We ran PET-OMAD-S (machine-learned potential) on Te (tellurium) in R$\bar{3}$ and found that its Voigt–Reuss–Hill shear modulus is 11.80 GPa, its Young's modulus E in the Hill approximation is 30.31 GPa, its ΔE (vs. P3121 phase) is 18.82 meV per atom, its Poisson's ratio (Voigt–Reuss–Hill average) is 0.284, its longitudinal sound speed in the polycrystalline material is 2.465 km/s and its v$_{t}$ (polycrystal) is 1.354 km/s. Measurements on Te (A8, P3121) find a shear modulus of 16.7 GPa. Measurements on Te (P3121) find a Young's modulus of 41 GPa and a longitudinal speed of sound of 2610 m/s. Measurements on Te (P3221) find a transverse speed of sound of 1.41 km/s (polycrystal, 98% dense, ultrasonic pulse-echo). Measurements on Te (hexagonal, P3121) find a Poisson's ratio of 0.33.